{"formula": "Fr2Rb6TeSe3", "sg": "Fmm2, #42", "xc": "r2SCAN", "volume [Å3/atom]": 48.2}
{"formula": "CdSiN2", "sg": "I-42d, #122", "case": "+1.2% biaxial strain in the (001) plane", "xc": "PET-MAD-S 1.6+D3(BJ) (machine-learned potential)", "volume [Å3/atom]": 11.7}
{"formula": "Ga2AlTe3", "sg": "C2/m, #12", "case": "-1.2% uniaxial strain along [010]", "xc": "r2SCAN+D3(BJ)", "volume [Å3/atom]": 30.7}
{"formula": "HfZr2C3", "sg": "P3m1, #156", "xc": "HSE06", "volume [Å3/atom]": 16.2}
{"formula": "Ag4Si", "sg": "Cmmm, #65", "xc": "LDA", "volume [Å3/atom]": 16.7}
{"formula": "CdHg3Bi4As4", "sg": "P3m1, #156", "xc": "MACE-MPA-0 (machine-learned potential)", "remark": "doubtful: it relaxed to a cell whose proportions differ from the given one's by over 8%", "volume [Å3/atom]": 30.5}
{"formula": "Zr2ScAl9", "sg": "P-3m1", "xc": "r2SCAN", "volume [Å3/atom]": 17.0}
{"formula": "Ta2WSi6", "sg": "C222, #21", "xc": "r2SCAN+SOC", "volume [Å3/atom]": 14.0}
{"formula": "cubic BAs", "case": "-3% uniaxial strain along [001]", "xc": "LDA", "volume [Å3/atom]": 13.1, "measured": "unstrained BAs (F-43m): volume = 13.63 Å³/atom (diffraction)"}
{"formula": "K2PbHfTe4", "sg": "P2/m, #10", "xc": "HSE06", "volume [Å3/atom]": 35.4}
{"formula": "VTiCN", "sg": "R3m, #160", "case": "at 5 GPa", "xc": "r2SCAN+rVV10", "volume [Å3/atom]": 9.1}
{"formula": "Cd2STe", "sg": "P3m1", "xc": "GAM", "volume [Å3/atom]": 32.5}
{"formula": "Mg3ZnS3Te", "sg": "R3m, #160", "xc": "r2SCAN", "volume [Å3/atom]": 24.3}
{"formula": "antiperovskite Cr3PtN", "xc": "BEEF-vdW", "volume [Å3/atom]": 11.3}
{"formula": "Cu2MgCl4", "sg": "P-42m, #111", "xc": "r2SCAN+D3(BJ)", "volume [Å3/atom]": 21.5}
{"formula": "D022 TaNi3", "case": "-3.6% biaxial strain in the (001) plane", "xc": "PET-OMat-S (machine-learned potential)", "volume [Å3/atom]": 11.9, "measured": "unstrained TaNi3 (I4/mmm): volume = 12.26 Å³/atom (diffraction)"}
{"formula": "Sn2TiS2Se4", "sg": "P-3m1", "case": "-1.5% biaxial strain in the (0001) plane", "xc": "MACE-MPA-0+D3(BJ) (machine-learned potential)", "volume [Å3/atom]": 22.7}
{"formula": "LiGeSb", "sg": "P6_3mc, #186", "xc": "MACE-MPA-0 (machine-learned potential)", "volume [Å3/atom]": 24.3}
{"formula": "MgYCu2", "sg": "P6_3/mmc, #194", "xc": "LDA", "volume [Å3/atom]": 17.3}
{"formula": "LiNbOsSi", "sg": "F-43m, #216", "xc": "PBEsol", "volume [Å3/atom]": 13.6}
{"formula": "V6Mo3MnCr2", "sg": "Cmmm", "xc": "r2SCAN", "volume [Å3/atom]": 13.2}
{"formula": "MgCoB", "sg": "P4/nmm, #129", "xc": "r2SCAN", "volume [Å3/atom]": 11.5}
{"formula": "Ta7Mo", "sg": "Cmmm, #65", "xc": "r2SCAN", "volume [Å3/atom]": 17.7}
{"formula": "Cd2Mg2SeTe3", "sg": "R3m, #160", "xc": "r2SCAN", "volume [Å3/atom]": 32.9}
{"formula": "GaSe2", "sg": "P1", "xc": "LDA", "volume [Å3/atom]": 23.1}
{"formula": "Mg2CdTe3", "sg": "Cc, #9", "xc": "SevenNet-0 (machine-learned potential)", "volume [Å3/atom]": 35.0}
{"formula": "Li2CaOS", "sg": "P4/mmm, #123", "xc": "BLYP", "volume [Å3/atom]": 15.1}
{"formula": "Ba2HgO2Br2", "sg": "C2/m, #12", "xc": "r2SCAN", "volume [Å3/atom]": 26.6}
{"formula": "Nb4CuSn", "sg": "I422, #97", "xc": "r2SCAN", "volume [Å3/atom]": 17.9}
{"formula": "NaRb2TlBr6", "sg": "R-3, #148", "xc": "r2SCAN", "volume [Å3/atom]": 34.6}
{"formula": "Sr2AuAs", "sg": "R-3m, #166", "xc": "PBEsol", "volume [Å3/atom]": 30.7}
{"formula": "SiGeO4", "sg": "P1, #1", "case": "at 4 GPa", "xc": "r2SCAN", "volume [Å3/atom]": 11.8}